Simulation summary

GGA-PBEsol run on orthorhombic NbMoAuAl₅ (Pmm2, No. 25) finished: electronic density of states near the Fermi level (within about 0.2 eV) = 0.341 states/eV per atom, Hill-averaged shear modulus G_H = 91.69 GPa, Young's modulus (Voigt–Reuss–Hill average) = 228.2 GPa, Poisson's ratio ν_H in the Hill approximation = 0.244, v_L (polycrystal) = 6.223 km s⁻¹, v_t (polycrystal) = 3.620 km s⁻¹
LDA run on orthorhombic MnCo₂B₄ (Immm, No. 71) finished: E_f = -0.42 eV atom⁻¹
GGA-PBEsol run on PbCdSnTe3 (P3m1), +3.6% biaxial strain in the (0001) plane finished: cell volume per atom = 31.2 Å³/atom
r²SCAN run on monoclinic MgHgZn₂TeSe₃ (Cm, No. 8), Cm order with 50% unlike pairs finished: E_rel (reference: Cm ordering, 67% unlike pairs) = -6.302 meV per atom
BEEF-vdW run on rock-salt ZrN (Fm3̄m, No. 225) finished: bulk modulus B_0 = 244 GPa [experiment: bulk modulus = 216 GPa (single crystal, from measured single-crystal elastic constants)]
r²SCAN run on cubic InAlTe₃ (Pm3̄m, No. 221) finished: cell volume per atom = 31.3 Å³/atom
r²SCAN run on rhombohedral TiRhCoGe (R3m, No. 160), +0.8% biaxial strain in the (0001) plane finished: largest atomic spin magnetic moment = 1.576 Bohr magnetons
TASK run on orthorhombic S (Cmcm, No. 63), at 1.5 GPa finished: calculated lowest direct bandgap = 1.798 eV